* BaIn2Te4 in I-4: r²SCAN+rVV10 calculated smallest valence-to-conduction band separation at the same k-point 1.64 eV
* half-Heusler MgNiSb: RPA on RPBE's orbitals, for r²SCAN's lowest face surface formation energy calculated within the random-phase approximation (RPA) 1.16 J/m²
* ErPdSb in P63mc: DFT-r2SCAN crystallographic density Dx 9.95 g cm⁻³, formation energy with respect to competing phases 72 meV per atom, electronic DOS g(EF) 0.08 per eV per atom
* LiZnSnSbO6 in Pnn2: DFT-r2SCAN electronic part of the relative permittivity at the r²SCAN level 3.85
* Na2ZnSiSe4 in I-42m: DFT-r2SCAN magnetic moment 0.00 μB per atom
* In2AlAs3 in Cc: r²SCAN+rVV10 crystallographic density Dx 5.10 g cm⁻³, formation energy with respect to competing phases 4 meV per atom, E_coh 3.48 eV atom⁻¹
* NbMn6FeAs2 in P4mm: DFT-r2SCAN largest local moment 3.82 Bohr magnetons, Js 1.19 T, absolute value of the spin polarization at EF 70 %, energy by which FM order is favored over the best competing order -76 meV per magnetic atom
* (0001) RbHfReN4 surface in R-3m: r²SCAN+rVV10 surface energy per unit area 0.22 J/m²
* LaRu2P2 in I4/mmm: DFT-r2SCAN magnetic moment 0.00 μB per atom
* TiSi7C8 in F-43m: r²SCAN+rVV10 cell volume per atom 10.6 Å3/atom
* (212) CoGaAl2 surface in P42/mnm, non-spin-polarized: r²SCAN+rVV10 surface energy per unit area 1.73 J/m²
* CuZn10Ga3Al4V6N24 in P1: DFT-HSE06 calculated band gap 2.21 eV
* (010) CsBaSr2Mg7Al9N16 surface in P1: DFT-r2SCAN surface energy per unit area 1.43 J/m²
* LiInF4 in Pbcn: r²SCAN+rVV10 cell volume per atom 11.3 Å3/atom; vs measured: volume = 11.54 Å³/atom (diffraction)
* Ir4GaGe3 in Pm, (011) surface: DFT-r2SCAN (remark: on the GaGe side of (011), O next to Ga, H to Ir) activation barrier Ea for H2O(ads) dissociation calculated with the r2SCAN functional 0.57 eV, transition-state energy ETS for dissociative adsorption of H2O (r²SCAN) -0.04 eV, DFT-r2SCAN energy of side-by-side H2O dissociation products -0.64 eV
* ZrOsP in P-62m, (10-11) surface: DFT-r2SCAN electron work function 4.07 eV
* Li2SrRuSi in Cmcm: DFT-r2SCAN bulk modulus B 27 GPa
* (13-2) Tl5Cu4Sc10S20 surface in P-1: r²SCAN+rVV10 surface energy per unit area 0.60 J/m²
* VReCo2B2 in Pmn21: DFT-r2SCAN modulus of elasticity in shear 194 GPa, tensile modulus 488 GPa
* La2NiBi in Pnma, (101) surface: DFT-r2SCAN (remark: on (101), C next to La, H to La and Ni) activation barrier Ea for CH4(ads) dissociation calculated with the r2SCAN functional 0.80 eV, activation barrier Ea for dissociative adsorption of CH4(g) calculated with the r2SCAN functional 0.66 eV, DFT-r2SCAN energy of side-by-side CH4 dissociation products -1.07 eV, transition-state energy ETS for dissociative adsorption of CH4 (r²SCAN) 0.66 eV
* Ca2AuSi3 in Fmmm: DFT-r2SCAN bulk modulus B 76 GPa
* TaVC2 in R-3m: DFT-PBEsol cell volume per atom 9.9 Å3/atom
* tetradymite-type Sb2Te2Se in R-3m: rev-vdW-DF2 formation energy -0.18 eV atom⁻¹
* (10-11) SmPd2Pb surface in P63/mmc: DFT-r2SCAN electron work function 3.27 eV